Computed values

Within rev-vdW-DF2, Mg2Cu3ZnO6 (Pm) is found to have a formation energy per atom of -1.55 eV per atom.
Within SevenNet-l3i5 (machine-learned potential), Al7Ni5 (No. 25) is found to have a formation energy per atom of -0.41 eV per atom.
MoN (No. 194) (+1.6% uniaxial strain parallel to [1-100]) was studied in r2SCAN, where its mean atomic volume equals 10.1 Å3/atom. Experiment gives unstrained MoN (P63mc) a volume of 10.01 Å³/atom (diffraction).
Within SevenNet-l3i5 (machine-learned potential), BaLaTi2S5 (No. 123) is found to have a formation energy per atom of -1.75 eV per atom.
Within rev-vdW-DF2, Re4Se3Te5 (Cm) is found to have a formation energy per atom of -0.02 eV per atom.
Co3PdNi4 (No. 12) (under biaxial strain of +1% in the (100) plane) was studied in PBEsol, where its maximum distance from Pd to its first-shell neighbors equals 2.565 Å and its strain perpendicular to the (100) plane equals -1.126 %.
GeAt2 (No. 186) was studied in r2SCAN+rVV10, where its lattice parameter along the a axis equals 4.313 Å, its lattice parameter c equals 14.14 Å, its volumetric mass density equals 7.181 g/cm3 and its mean nearest-neighbour distance equals 3.082 Å.
Within r2SCAN, Pb4P5N3 (No. 146) is found to have a volumetric mass density of 6.535 g/cm3, a mean nearest-neighbour distance of 2.009 Å, a lattice parameter along the a axis of 9.792 Å, a lattice parameter c of 9.415 Å and a mean distance between the lead site and the 6 closest atoms of 2.906 Å.
Within PBEsol, Ba2MnP2O8 (No. 12) (under biaxial strain of +0.8% in the (001) plane) (remark: doubtful) is found to have a mh* (harmonic average over directions) of 1.847 m_0.
InAl4P4As (Imm2) was studied in PBEsol (remark: doubtful), where its CBM effective mass equals 0.37 m_0.
Within r2SCAN+D3(BJ), Al2NP (R3m) (+1.6% biaxial strain in the (10-10) plane, other dimensions held) is found to have a mean nearest-neighbour distance of 2.033 Å, a shortest N nearest-neighbour distance of 1.911 Å and a maximum distance from N to its first-shell neighbors of 2.087 Å.
K2PdCu2Cl8 (C2/m) was studied in PET-OMat-S (machine-learned potential) (remark: without LO-TO splitting), where its maximum zone-center phonon frequency (no LO-TO splitting) equals 346 cm⁻¹.
Within SG4, LaSc2Si4 (No. 71) ((001) in-plane biaxial strain of -1.5%, no out-of-plane cell relaxation) is found to have a DOS within ~0.2 eV of EF of 0.418 states/eV per atom, an E(ε) − E(0) of 7.198 meV atom⁻¹ and a ⟨σ∥⟩ (tension positive) of -4.098 GPa.
Within rev-vdW-DF2, Hf3Br2Cl4 (P3m1) (-0.75% biaxial strain in the (0001) plane) is found to have a mh* (harmonic average over directions) of 0.546 m_0, an E(ε) − E(0) of 1.510 meV atom⁻¹ and a ⟨σ∥⟩ (tension positive) of -1.280 GPa.
Within LDA, Rb2In2As2O (No. 12) is found to have a formation energy per atom of -0.90 eV per atom.
La5TlSe4 (No. 87) was studied in PET-OMat-S (machine-learned potential) (remark: without LO-TO splitting), where its maximum zone-center phonon frequency (no LO-TO splitting) equals 161 cm⁻¹.